Computed values

[PBE] Co2HfSi2(1 0 0) surface (I4/mmm, no. 139), thickness t = 3.7 Å: surface energy per unit area = 2.46 J/m2
[PBE] kagome iron monogermanide(10-10) surface, thickness t = 5.7 Å: average nearest-neighbor distance = 2.428 angstrom, slab thickness between the outermost nuclei = 4.362 angstrom, shortest nearest-neighbor distance = 2.397 angstrom
[LDA] NiSi2 (Immm), Zn substituting for Si, under +2% of biaxial strain in the (110) plane, 1 in 16: mean density of states in a window of roughly ±0.4 eV centred on E_F = 0.265 states/eV per atom
[PBEsol] TiVO4 (Cmmm), (010) surface, 6.5 Å film: net spin moment = 0.17 μB per atom
[LDA] alpha-SnO (P4/nmm), sheet, 2 layers: computed band gap = 1.01 eV; vs expt.: SnO (P4/nmm): optical gap = 4.2 eV (nanostructure, 1 layer, electron energy-loss onset)
[MACE-MPA-0 (machine-learned potential)] Fe2GeSi (Pmn21, no. 31): lowest zone-centre optic mode frequency (negative when imaginary) = 122.2 cm-1
[optB88-vdW] ZrTiSi2(1 0 0) surface (Pmn21, no. 31), thickness t = 3.7 Å (remark: doubtful: it includes the strain energy of another functional's geometry): surface energy per unit area = 1.97 J/m2
[HSE06] 3R-MoSSe (R3m), sheet, 2 layers (remark: doubtful): ionization potential (IP) = 4.89 eV
[PBE] Si2CGe (P3m1), As substituting for C, 1 in 9: a-axis length = 3.565 angstrom, unit-cell parameter c = 5.966 angstrom, average bond length at the dopant site (4 nearest neighbors) = 2.502 angstrom, lattice volume change on a per-atom basis = 5.471 %
[PBE] Hf4S4Te3Se, free-standing 2D crystal (remark: doubtful): ionization potential (IP) = 4.92 eV
[LDA] PtNi3 (C2/m), (110) surface, 8.8 Å film: net spin moment = 0.63 μB per atom
[PBEsol] fcc elemental rhodium(1 1 1) surface, thickness t = 6.6 Å: surface energy per unit area = 2.38 J/m2
[r2SCAN] TaNbN2 (Cm, no. 8), Hf_Nb (site 1 of 2), site fraction 1/6 (remark: doubtful): mean density of states in a window of roughly ±0.4 eV centred on E_F = 0.185 states/eV per atom
[PBE] Ga2NAs (P3m1): a-axis length = 3.630 angstrom, unit-cell parameter c = 6.098 angstrom, theoretical density = 5.450 g/cc, average nearest-neighbor distance = 2.118 angstrom, shortest nearest-neighbor distance = 1.971 angstrom
[PBE] K (elemental potassium) (Im-3m, no. 229), (1 1 1) slab, thickness t = 16.6 Å: computed band gap = 0.00 eV; vs expt.: bulk K (bcc, Im-3m): band gap = 0 eV (a metal, no gap)
[LDA] SnGeO4 (I41md): computed band gap = 1.06 eV
[PBEsol] cubic ceric oxide, neutral O_i, 24-atom simulation cell: computed largest E_g near the Fermi energy = 1.734 eV, computed energy gap between occupied and unoccupied states = 1.734 eV; vs expt.: undoped CeO2 (cubic, Fm-3m): band gap = 3.2 eV
[PBE] In3P2Sb (I-4m2), (100) surface, 6.5 Å film (remark: doubtful: the gap is so narrow that the bands may be crossed or inverted): computed E_g (direct) = 0.742 eV
[PBEsol] C54 titanium digermanide(0 1 0) surface (Fddd, no. 70), thickness t = 6.4 Å: mean density of states in a window of roughly ±0.2 eV centred on E_F = 0.532 states/eV per atom
[LDA] GaAl3O6 (R3, no. 146), neutral V_O (site 1 of 2), 40-atom simulation cell: computed largest E_g near the Fermi energy = 3.862 eV, computed energy gap between occupied and unoccupied states = 3.862 eV; vs expt.: GaAl3O6 (alloy, R-3c): band gap = 7.88 eV (film, XPS energy-loss onset)
[PBEsol] Rh3Te4 (C2/m): average volume per atom = 21.4 Å³/atom
[PBEsol] SrCaPCl (P4/mmm): lowest zone-centre optic mode frequency (negative when imaginary) = 91.03 cm-1
[PBE+D3] Li2AuSn(1 1 0) surface (F-43m, no. 216), thickness t = 9.1 Å: work function = 3.97 eV
[PBEsol] SiSn(1 1 0) surface (F-43m, no. 216), 8.6 Å layer with hydrogen surface passivation: ionization potential (IP) = 4.59 eV
[r2SCAN] AlB2-type NbB2 (P6/mmm), Zr substituting for Nb, 1 in 8: substitution energy E_sub = -0.90 eV
[revPBE+D3(BJ)] In2SeS (P3m1, no. 156), free-standing 2D crystal, 3-layer stack (remark: doubtful): ionization potential (IP) = 5.72 eV
[r2SCAN] Sn2PtSSe5 (Cm, no. 8), free-standing 2D crystal, 2-layer stack (remark: doubtful): ionization potential (IP) = 6.16 eV
[LDA] Ge2SSe (P21/m, no. 11), free-standing 2D crystal, 2-layer stack: E_vac − E_CBM = 3.84 eV
[LDA] Bi4Se3Te3 (Cm, no. 8), Si_Bi (site 3 of 4), site fraction 1/12 (remark: doubtful: the moment doesn't fit the electron count, so bands are partly filled on this k-mesh): M_tot per cell = 0.773 Bohr magnetons, maximum local spin moment = 0.232 Bohr magnetons
[PBEsol] Sc2Ni2In (P4/mbm), neutral Ni vacancy, 30-atom cell (remark: doubtful: the average over energy may be far from the value at the Fermi level itself, and can even change the other way): mean density of states in a window of roughly ±0.4 eV centred on E_F = 0.736 states/eV per atom
[r2SCAN] delafossite LaCuO2(11-20) surface, thickness t = 3.8 Å: ionization potential (IP) = 4.19 eV
[PBEsol] NiPd (P4mm, no. 99): mean density of states in a window of roughly ±0.4 eV centred on E_F = 1.469 states/eV per atom, maximum local spin moment = 0.787 Bohr magnetons